| compound | space group | method | average volume per atom [Å3/atom] | experimental value |
|---|---|---|---|---|
| Li3Pd4Sb | Im-3m | r2SCAN+rVV10 | 14.4 | - |
| orthorhombic Cs1 Nb1 O6 W1 | Ima2 | r2SCAN | 15.8 | - |
| monoclinic ordered BeSnSb0.5P1.5 | C2 | r2SCANh | 21.6 | - |
| rhombohedral Al3 Hf2 V1 | R-3m | r2SCAN | 17.3 | - |
| rhombohedral Cd1 In1 Sb1 Se1 | R3m | r2SCAN+rVV10 | 31.7 | - |
| B1 MgS | - | r2SCAN | 17.5 | volume 17.61 Å³/atom (diffraction) |
| hexagonal Na1 Pt2 Se3 | P6_3mc | r2SCAN+rVV10 | 22.2 | - |
| BaFeF4 | Cmc21 | r2SCAN | 15.1 | volume 15.33 Å³/atom (diffraction) |